VCu7Ru [Imm2]; r²SCAN+D3(BJ)-ATM; mean density of states in a window of roughly ±0.4 eV centred on E_F 0.492 states/eV per atom
In2GeO [Fdd2]; PBEsol (remark: doubtful: the average over energy may be far from the value at the Fermi level itself, and can even change the other way); mean density of states in a window of roughly ±0.4 eV centred on E_F 0.149 states/eV per atom
V5S8 [C2/m]; optB86b-vdW; mean density of states in a window of roughly ±0.4 eV centred on E_F 0.673 states/eV per atom; spin polarisation in the vicinity of the Fermi level 18.30 %; largest local magnetic moment (spin contribution) 1.436 μ_B [lab value: ordered moment 1.5 μB (for V, neutron diffraction)]
fcc Ni, substitutional vanadium dopant, 1/27 substitution; PBEsol (remark: doubtful); mean density of states in a window of roughly ±0.4 eV centred on E_F 1.448 states/eV per atom; net spin magnetic moment per cell 12.62 μ_B
MnSn2 [I4/mcm], Be-for-Sn substitution (Be_Sn), 1/16 substitution; HSE03; mean density of states in a window of roughly ±0.4 eV centred on E_F 0.432 states/eV per atom; spin polarisation in the vicinity of the Fermi level -15.95 %; net spin magnetic moment per cell 31.43 μ_B; largest local magnetic moment (spin contribution) 4.237 μ_B
Ru11Rh3 [P3m1]; HSE06; mean density of states in a window of roughly ±0.4 eV centred on E_F 0.708 states/eV per atom
GaB4P5 [R3m], neutral Li interstitial defect (Li_i), supercell size: 30 atoms; r²SCAN; mean density of states in a window of roughly ±0.4 eV centred on E_F 0.133 states/eV per atom
NiCo2Se4 [I41/amd], P substituting for Se, 1 in 16; r²SCAN+rVV10+SOC; mean density of states in a window of roughly ±0.4 eV centred on E_F 0.555 states/eV per atom
ordered Hf0.25Zr0.75 [Pmm2], neutral Zr self-interstitial (Zr_i), supercell size: 32 atoms; HSE06; mean density of states in a window of roughly ±0.4 eV centred on E_F 0.745 states/eV per atom
CaMg6Zn6 [P6/mmm], Cd-for-Mg substitution (Cd_Mg) (15-fold site), 1/18 substitution; PBEsol; mean density of states in a window of roughly ±0.4 eV centred on E_F 0.309 states/eV per atom
ScZn2Ga [P4/mmm], Ge-for-Ga substitution (Ge_Ga), 25% Ge-doped; r²SCAN; mean density of states in a window of roughly ±0.4 eV centred on E_F 0.424 states/eV per atom
BaZn2Ga6 [P4/mmm], Ge substituting for Ga (10-fold site), 1 in 24; HSE06; mean density of states in a window of roughly ±0.4 eV centred on E_F 0.298 states/eV per atom
A15 V3Ir [Pm-3n], Pb substituting for Ir, 25% Pb; HSE06; mean density of states in a window of roughly ±0.4 eV centred on E_F 0.623 states/eV per atom
WPd3 [I4/mmm], Li-for-Pd substitution (Li_Pd) (site 2 of 2), 16.7% Li-doped; PBEsol; mean density of states in a window of roughly ±0.4 eV centred on E_F 0.732 states/eV per atom
Ta2NbMoB4 [Amm2], neutral He interstitial defect (He_i), supercell size: 24 atoms; HSE06; mean density of states in a window of roughly ±0.4 eV centred on E_F 0.282 states/eV per atom
CaNb6Sn6 [P6/mmm], Ga-for-Sn substitution (Ga_Sn) (site 1 of 3), 1/12 substitution; r²SCAN; mean density of states in a window of roughly ±0.4 eV centred on E_F 0.534 states/eV per atom
Mg3RhAg2 [P-3m1]; r²SCAN; mean density of states in a window of roughly ±0.4 eV centred on E_F 0.307 states/eV per atom
NbCrNi14 [P4/mmm], Mn-for-Ni substitution (Mn_Ni) (site 1 of 5), 1/28 substitution; PBEsol; mean density of states in a window of roughly ±0.4 eV centred on E_F 1.390 states/eV per atom; spin polarisation in the vicinity of the Fermi level -3.47 %; net spin magnetic moment per cell 10.41 μ_B; largest local magnetic moment (spin contribution) 3.200 μ_B
Ta2W3MoN6 [P3m1], neutral Ta-on-Mo antisite defect (Ta_Mo), supercell size: 48 atoms; r²SCAN; mean density of states in a window of roughly ±0.4 eV centred on E_F 0.538 states/eV per atom
Pt2Cu2Al [R-3m]; N12; mean density of states in a window of roughly ±0.4 eV centred on E_F 0.566 states/eV per atom
Rb2NbCl6 [Fm-3m], S-for-Cl substitution (S_Cl), 1/24 substitution; r²SCAN; mean density of states in a window of roughly ±0.4 eV centred on E_F 0.697 states/eV per atom
kotulskite (PdTe), Bi-for-Te substitution (Bi_Te), 1/16 substitution; PBEsol; mean density of states in a window of roughly ±0.4 eV centred on E_F 0.483 states/eV per atom
ReNi4 [I4/m]; optB86b-vdW; mean density of states in a window of roughly ±0.4 eV centred on E_F 0.884 states/eV per atom
NbMo3C2N2 [P-6m2], neutral C vacancy (V_C), supercell size: 32 atoms; HSE06; mean density of states in a window of roughly ±0.4 eV centred on E_F 0.241 states/eV per atom